Simulation summary

PBE gives InGaScAlO6 [R3, #146] a calculated energy gap of 3.18 eV.

PW91 predicts that MgAu [Pm-3m] (on the lattice of LiAu) has a calculated energy gap of 0.00 eV.

PBE gives a two-dimensional crystal of BaPbSn2F8 a calculated energy gap of 4.35 eV.

PBEsol gives WTiO4 [Cmmm, #65] (under uniaxial strain of +0.8% in the [010] direction) a calculated energy gap of 0.00 eV.

PBE+D3 predicts that InAlCO [P3m1, #156] (+2.4% (0001) biaxial strain) has a calculated energy gap of 0.00 eV.

HSE06 gives Sc5GaN6 [P3m1] (on the lattice of In5GaN6) a calculated energy gap of 3.25 eV.

optB86b-vdW predicts that CuSnP2 [I-42d, #122] has a calculated energy gap of 0.00 eV.

PBE predicts that CoCrGe2 [P21, #4] (under uniaxial strain of -3% in the [001] direction) has a calculated energy gap of 0.00 eV.

rev-vdW-DF2 predicts that PtSeS [P3m1, #156] has a calculated energy gap of 0.00 eV.

PBE0@PBE gives cadmium metastannate [R32, #155] (+1.5% (11-20) biaxial strain) a calculated energy gap of 2.53 eV. As measured, unstrained CdSnO3 (Pnma) has an optical gap of 3.0 eV (at an unstated temperature).

revPBE predicts that rhombohedral BaTiO3 [R3m] (-2% biaxial strain in the (0001) plane) has a calculated energy gap of 2.72 eV. In the lab, unstrained BaTiO3 (P4mm) shows a band gap of 3.2 eV.

vdW-DF2 predicts that W2SbP2 [P63/mmc, #194] has a calculated energy gap of 0.00 eV.

PBE gives MnFeCo [I4mm, #107] (+3.38% shear deformation between [100] and [001]) (remark: doubtful) a calculated energy gap of 0.00 eV.

PBE gives iron platinum [Imm2, #44] (+5.4% shear deformation between [100] and [010]) a calculated energy gap of 0.00 eV. As measured, unstrained FePt (P4/mmm) has a band gap of 0 eV (metallic, no gap).

HSE06@PBE gives a two-dimensional crystal of ordered MoSe0.5S1.5 (uniaxial ε = -0.8% along the shortest lattice translation) a calculated energy gap of 2.27 eV.

GW (G0W0 from PBE) predicts that sphalerite (zinc(II) sulfide) has a calculated energy gap of 3.36 eV. Experiment gives it a band gap of 3.54 eV (β, 300 K).

r2SCAN gives CuRh2O4 [Fd-3m, #227] a calculated energy gap of 0.00 eV.

r2SCAN predicts that Ti2RuFeO6 [R3, #146] has a calculated energy gap of 0.85 eV.

LDA predicts that Zr4AgCu [C2/m, #12] (+2.25% biaxial strain in (010), no Poisson relaxation) has a calculated energy gap of 0.00 eV.

PBE0 predicts that Li3N [P6/mmm] has a calculated energy gap of 2.73 eV. Experimentally, Li3N (P6/mmm) has a band gap of 2.2 eV (300 K).

PBE gives Cd4SeTe3 [Pmm2] a calculated energy gap of 0.44 eV.

GLLB-SC predicts that GeSi5N8 [I-4] (+1.5% uniaxial strain along [110]) has a calculated energy gap of 5.87 eV.

PBEsol+SOC predicts that La2Ni2I [P-6m2] (-2.25% biaxial strain in the (11-20) plane) has a calculated energy gap of 0.00 eV.

PBEsol0 gives Li2TaNbO6 [R3] (-1.6% biaxial strain in the (0001) plane) a calculated energy gap of 5.77 eV.

LDA gives Cu2ZrP2 [P-3m1] (+1.6% biaxial strain in the (0001) plane) a calculated energy gap of 0.00 eV.

rev-vdW-DF2 predicts that Sn4C3Ge [P3m1, #156] (-1.2% (11-20) biaxial strain) has a calculated energy gap of 0.00 eV.

HSE06@PBE gives LiNa2SbI6 [P4/m, #83] a calculated energy gap of 0.62 eV.

WC gives Y2RhZn [P4/mmm, #123] (-1.5% (001) biaxial strain) a calculated energy gap of 0.00 eV.

B3LYP gives hawleyite (cadmium(II) sulfide) (under uniaxial strain of +1.5% in the [001] direction) a calculated energy gap of 2.35 eV. Experiment gives unstrained CdS (sphalerite, F-43m) a band gap of 2.42 eV (298 K).

HSE06@PBE gives Ga2Al5BN8 [P3m1, #156] a calculated energy gap of 4.30 eV.

HSE06@PBE predicts that AlBN2 [Pmma, #51] has a calculated energy gap of 3.52 eV.

PBE predicts that LiMnF3 [P6322, #182] (remark: not the ground state) has a calculated energy gap of 2.35 eV.